Computed values

At the DFT (PBEsol) level, Y2Pd2SiTe (space group R3m, no. 160) shows a density of 6.910 g/cm³, a nearest-neighbor distance averaged over all atoms of 2.698 Å, a lattice parameter along the a axis of 4.507 Å, a lattice constant c of 22.39 Å and an average Pd-site bond length (8 nearest neighbors) of 2.774 Å. According to DFT (PBE), Zr7Nb2 (space group P-6m2) has a density of 6.942 g/cm³, a nearest-neighbor distance averaged over all atoms of 2.929 Å, a lattice parameter along the a axis of 4.984 Å, a lattice constant c of 9.168 Å and an average distance from the Zr site to its first coordination shell of 3.174 Å. At the DFT (PBEsol) level, PtCoNi6 (space group P4/mmm) shows a density of 11.40 g/cm³, a nearest-neighbor distance averaged over all atoms of 2.454 Å, a lattice parameter along the a axis of 3.544 Å, a lattice constant c of 7.031 Å and an average Pt-site bond length (12 nearest neighbors) of 2.540 Å. According to DFT (PBE), CoF3 (space group Pm-3m, no. 221) has a density of 3.428 g/cm³, a nearest-neighbor distance averaged over all atoms of 1.915 Å, a lattice parameter along the a axis of 3.829 Å and a shortest interatomic distance involving Co of 1.915 Å. Experiment gives CoF3 (hexagonal, R-3c) a density of 3.88 g/cm³. At the r2SCAN+D3(BJ) level, W3NbS4Te4 (space group Pm) shows a density of 7.879 g/cm³, a nearest-neighbor distance averaged over all atoms of 2.536 Å, a lattice parameter along the a axis of 6.131 Å, a unit-cell parameter b of 3.301 Å, a lattice constant c of 13.36 Å and a β (conventional cell) of 90.21 °. At the DFT (PBEsol) level, Sb3Ga2P5 (space group R3m, no. 160) shows a density of 4.367 g/cm³, a nearest-neighbor distance averaged over all atoms of 2.474 Å, a lattice parameter along the a axis of 3.790 Å, a lattice constant c of 60.48 Å and an average Sb-site bond length (4 nearest neighbors) of 2.753 Å. According to DFT (PBE), MoZn3 (space group Pm-3m, no. 221) has a density of 8.415 g/cm³, a nearest-neighbor distance averaged over all atoms of 2.731 Å, a lattice parameter along the a axis of 3.863 Å and an average Mo-site bond length (12 nearest neighbors) of 2.731 Å. At the DFT (r2SCAN) level, CdPb3S2Te2 (space group Cmm2, no. 35) shows a density of 7.361 g/cm³, a nearest-neighbor distance averaged over all atoms of 2.909 Å, a lattice parameter along the a axis of 8.584 Å, a unit-cell parameter b of 12.69 Å, a lattice constant c of 4.364 Å and an average Pb-site bond length (4 nearest neighbors) of 3.055 Å. According to DFT (PBEsol), rock-salt SnS (space group Fm-3m) has a density of 5.309 g/cm³, a nearest-neighbor distance averaged over all atoms of 2.867 Å, a lattice parameter along the a axis of 5.735 Å and a shortest interatomic distance involving Sn of 2.867 Å. In experiments on it, a = 5.8 Å (diffraction). In experiments on SnS (orthorhombic, Pnma), the density is 5.08 g/cm³. At the DFT (PBEsol) level, InAuSb2 (space group P3m1, no. 156) shows a density of 7.439 g/cm³, a nearest-neighbor distance averaged over all atoms of 2.694 Å, a lattice parameter along the a axis of 4.283 Å, a lattice constant c of 7.802 Å and an average Au-site bond length (4 nearest neighbors) of 2.666 Å. According to DFT (PBEsol), RuMn3Se8 (space group R-3, no. 148) has a density of 7.536 g/cm³, a nearest-neighbor distance averaged over all atoms of 2.402 Å, a lattice parameter along the a axis of 8.235 Å, a lattice constant c of 10.10 Å and an average Se-site bond length (4 nearest neighbors) of 2.448 Å. At the DFT (PBE) level, InAl7P5As3 (space group Cm, no. 8) shows a density of 3.156 g/cm³, a nearest-neighbor distance averaged over all atoms of 2.410 Å, a lattice parameter along the a axis of 26.16 Å, a unit-cell parameter b of 3.991 Å, a lattice constant c of 6.912 Å and a β (conventional cell) of 95.02 °. According to DFT (PBE), CsKSnCl6 (space group F-43m, no. 216) (-0.8% uniaxial strain along [001]) has a density of 2.882 g/cm³, a nearest-neighbor distance averaged over all atoms of 2.750 Å, a min. Sn–1NN distance of 2.473 Å, a longest Sn bond length in the first coordination shell of 2.477 Å and an average strain perpendicular to the loading direction of 0.266 %. According to DFT (PBEsol), Al2Cu3 (space group R-3m, no. 166) has a density of 6.214 g/cm³, a nearest-neighbor distance averaged over all atoms of 2.526 Å, a lattice parameter along the a axis of 2.702 Å, a lattice constant c of 31.01 Å and an average Al-site bond length (12 nearest neighbors) of 2.698 Å. In the lab, Al2Cu3 (δ) shows a density of 6.25 g/cm³. At the DFT (r2SCAN) level, SnGe2S3 (space group Cm, no. 8) shows a density of 4.335 g/cm³, a nearest-neighbor distance averaged over all atoms of 2.517 Å, a unit-cell parameter b of 3.819 Å, a lattice constant c of 9.563 Å, a β (conventional cell) of 95.41 ° and an average distance from the S site to its first coordination shell of 2.827 Å. According to DFT (PBEsol), ScGaN2 (space group Fd-3m) has a density of 5.762 g/cm³, a nearest-neighbor distance averaged over all atoms of 2.161 Å and a lattice parameter along the a axis of 8.697 Å. At the DFT (r2SCAN) level, CsNaNb2O6 (space group P4/mmm) shows a density of 5.529 g/cm³, a nearest-neighbor distance averaged over all atoms of 2.180 Å, a lattice parameter along the a axis of 5.715 Å, a lattice constant c of 4.024 Å and an average Na-site bond length (12 nearest neighbors) of 2.823 Å. At the DFT (PBE) level, ScIn2AlN4 (space group P-42m, no. 111) shows a density of 5.241 g/cm³, a nearest-neighbor distance averaged over all atoms of 2.018 Å, a lattice parameter along the a axis of 4.872 Å, a lattice constant c of 4.774 Å and an average In-site bond length (4 nearest neighbors) of 2.179 Å. At the DFT (PBE) level, fcc Pd shows a density of 11.54 g/cm³, a nearest-neighbor distance averaged over all atoms of 2.787 Å, a lattice parameter along the a axis of 3.941 Å and an average Pd-site bond length (12 nearest neighbors) of 2.787 Å. In the lab, it shows a density of 12.02 g/cm³ (wrought metal) and a = 3.882 Å (fcc, 293 K). According to DFT (PBEsol), VNb (space group P21/m, no. 11) has a density of 7.799 g/cm³, a nearest-neighbor distance averaged over all atoms of 2.607 Å, a lattice parameter along the a axis of 2.748 Å, a unit-cell parameter b of 4.390 Å, a lattice constant c of 5.164 Å and a β (conventional cell) of 100.4 °. At the rev-vdW-DF2 level, WRuP2Cl2 (space group P-6m2, no. 187) shows a density of 6.605 g/cm³, a nearest-neighbor distance averaged over all atoms of 2.473 Å, a lattice parameter along the a axis of 3.021 Å, a lattice constant c of 13.29 Å and an average Ru-site bond length (6 nearest neighbors) of 2.404 Å. According to DFT (PBEsol), Cs2VPbCl6 (space group Fm-3m) has a density of 4.209 g/cm³, a nearest-neighbor distance averaged over all atoms of 2.736 Å, a lattice parameter along the a axis of 10.52 Å and an average distance from the Cl site to its first coordination shell of 2.442 Å. According to DFT (r2SCAN), Ag2AuBi (space group F-43m) has a density of 12.45 g/cm³, a nearest-neighbor distance averaged over all atoms of 2.998 Å, a lattice parameter along the a axis of 6.923 Å and an average Ag-site bond length (8 nearest neighbors) of 2.998 Å. At the DFT (PBE) level, NaOH (space group Pbcm, no. 57) shows a density of 2.195 g/cm³, a nearest-neighbor distance averaged over all atoms of 1.439 Å, a lattice parameter along the a axis of 3.199 Å, a unit-cell parameter b of 6.041 Å, a lattice constant c of 6.262 Å and a shortest interatomic distance involving Na of 2.365 Å. As measured, NaOH (Cmcm) has a density of 2.03 g/cm³.